GGA-PBE run on HfZr₂Nb₂N₅ (space group R3m), at 12 GPa finished: average volume per atom = 11.0 A^3/atom
vdW-DF-cx run on SnSi5 (space group Imm2) (remark: without LO-TO splitting) finished: ω_max(Γ) = 501 cm⁻¹
PBEsol+D3 run on epsilon-indium monoselenide, (0001) in-plane biaxial strain of -1% finished: calculated minimum direct band gap = 0.439 eV [measured: unstrained InSe (P-6m2): band gap = 1.31 eV (4 K, near-band-edge photoluminescence peak)]
GGA-PBEsol run on CdSiP2 (space group R3m) finished: calculated density = 3.912 g/cm^3, mean nearest-neighbor separation = 2.294 Å, a = 3.905 Å, c-axis lattice parameter = 19.52 Å, average Si-site bond length (4 nearest neighbors) = 2.349 Å [measured: CdSiP2 (chalcopyrite, I-42d): density = 4 g/cm³]
PET-OMAD-S (machine-learned potential) run on In4GaAs3N8 (space group P3m1) finished: modulus of rigidity (Hill average) = 25.57 GPa, polycrystalline Young's modulus (Hill) = 71.77 GPa, elastic stiffness constant C11 = 169.0 GPa, elastic stiffness constant C12 = 144.4 GPa, elastic stiffness constant C13 = 74.51 GPa, elastic stiffness constant C33 = 194.5 GPa
GGA-PBEsol run on Pt₅AgCu₃Al₃ (space group P2/m) finished: shortest bond length from Ag to its first coordination sphere = 2.635 Å, distance from silver to the furthest atom in its first coordination sphere = 2.787 Å
GGA-PBE run on GaAl₂PAs₂ (space group Imm2) finished: calculated minimum direct band gap = 1.526 eV
PET-OMAD-S (machine-learned potential) run on TiWO₅ (space group Pmn2₁) finished: modulus of rigidity (Hill average) = 51.17 GPa, polycrystalline Young's modulus (Hill) = 137.7 GPa, ν_VRH = 0.345, longitudinal sound speed in the polycrystalline material = 6.190 km/s, transverse sound velocity vt of the polycrystalline aggregate = 3.008 km/s, θD^el = 427.1 K
TPSS run on WHfIr₂O₈ (space group Pmmm) finished: calculated electronic band gap = 0.00 eV
SevenNet-l3i5 (machine-learned potential) run on PtCo₂NiSi₈ (space group R3m) finished: elastic stiffness constant C44 = 28.11 GPa, ν_VRH = 0.413, longitudinal sound speed in the polycrystalline material = 5.684 km/s, transverse sound velocity vt of the polycrystalline aggregate = 2.184 km/s, θD^el = 308.6 K
SevenNet-l3i5 (machine-learned potential) run on RbNbS3 (space group Amm2) finished: average volume per atom = 25.3 A^3/atom
WC run on K₃Bi (potassium bismuthide) (space group Fm-3m), at 2 GPa finished: CBM effective mass = 0.09 m0